Formula & Symmetry & System & Functional & Computed min. direct gap [eV] & observed \\
\hline
BN & #187 & - & GW (G0W0@PBEsol) & 6.109 & BN (hexagonal (h-BN), P63/mmc): smallest direct gap 6.45 eV (film, doped, 300 K, photocurrent excitation spectroscopy) \\
cubic BaTiO$_3$ & - & +2% axial strain in the [001] direction & GW (G0W0@PBE) & 3.127 & unstrained BaTiO3 (Pm-3m): band gap 3.41 eV (thermal gap from high-temperature equilibrium conductivity (above 600 C), conductivity minimum vs PO2) \\
GaAl$_2$P$_2$As & #8 & - & PBE0@PBE & 2.954 & - \\
SnBi$_4$Te$_7$ & #164 & - & rev-vdW-DF2 & 0.303 & - \\
RbMgF$_3$ & #221 & using the CsMgF$_3$ cell parameters & PBEsol & 6.694 & - \\
calcite-type ZnCO$_3$ & - & under 5 GPa pressure & optB88-vdW & 4.748 & - \\
CuSbTe$_2$ & #62 & - & B3LYP & 1.560 & - \\
Ga3AlP2As2 & Pmm2 & +2% uniaxial strain along [001] & GW (G0W0@PBE) & 1.746 & - \\
Al$_2$PAs & #8 & - & PBE0 & 3.134 & - \\
InGa$_4$As$_5$ & #119 & - & r2SCAN & 0.622 & Ga0.8In0.2As (alloy, F-43m): band gap 1.13 eV (film, 300 K, direct; epitaxial single crystal on (100) GaAs, n = 1e17-1e18 cm-3, electroreflectance) \\
SnHf$_3$O$_8$ & #71 & - & HSE06@PBE & 4.560 & - \\
In$_3$AlP$_4$ & #8 & -0.8% axial strain in the [001] direction & HSE06@PBE & 1.836 & In3AlP4 (alloy, P63mc): band gap 2.05 eV (nanostructure, 300 K, cathodoluminescence) \\
SrPbTi2O6 & P4/mmm & - & B3LYP & 3.741 & - \\
Sn$_3$SSe$_5$ & - & 2D sheet, biaxially strained in plane by +1% & PBEsol & 0.795 & - \\
Ba$_4$PbSn$_5$O$_{15}$ & #123 & shear strain of +4.5% between the [100] and [001] directions & PBE & 1.072 & - \\
LaAgOS & #156 & - & HSE06 & 0.814 & - \\
InAl$_2$N$_3$ & #9 & +1.5% biaxial strain parallel to (010) & PBEsol & 1.958 & - \\
SiGe & #53 & shear strain of +4.5% between the [100] and [010] directions & B3PW91 & 1.512 & - \\
wurtzite CuI & P63mc & - & HSE06 & 2.707 & CuI (F-43m): band gap 2.95 eV \\
SiO$_2$ & #20 & +1% axial strain in the [001] direction & HSE06@PBE & 7.500 & unstrained SiO2 (P42/mnm): optical gap 8.75 eV (single crystal, 290 K, optical absorption threshold) \\
InGaAlP$_3$ & #156 & - & HSE06 & 1.699 & - \\
HfSnSi$_2$O$_8$ & #119 & +2% biaxial strain parallel to (110) & rSCAN & 3.378 & - \\
Al$_5$Sb$_3$As$_2$ & #119 & - & PBEsol & 0.716 & - \\
PbSnF4 & C2221 & -2% biaxial strain in the (010) plane & SCAN & 3.408 & unstrained PbSnF4 (fluorite, Fm-3m): band gap 3.5 eV (quenched to room temperature) \\
Ga$_3$AlN$_4$ & #156 & +1.6% strain along [0001], no Poisson relaxation & WC & 2.145 & Ga3AlN4 (alloy, P63mc): band gap 3.95 eV (film, 106 nm, 300 K, spectroscopic ellipsometry) \\
CaBe$_2$CS & #156 & +2.4% biaxial strain parallel to (0001) & PBEsol & 2.352 & - \\
rutile-type CaCl$_2$ & - & under 1.5 GPa pressure & B3LYP & 7.225 & CaCl2 (Pnnm) at ambient pressure: band gap 10.5 eV (single crystal, XPS and quantum yield) \\
BaCaHf$_2$O$_6$ & #25 & under 6 GPa pressure & HSE06@PBE & 5.668 & - \\
Zn$_3$S$_2$Te & #156 & +1% biaxial strain parallel to (0001) & HSEsol & 1.304 & - \\
MgZn$_2$Se$_3$ & #156 & - & r²SCAN0 & 3.511 & - \\
cubic ZnTe & - & +0.5% biaxial strain parallel to (110) & PBEsol & 1.173 & unstrained ZnTe (F-43m): band gap 2.26 eV (bulk) \\
SrCaGe & #62 & - & r²SCAN+D3(BJ) & 0.756 & - \\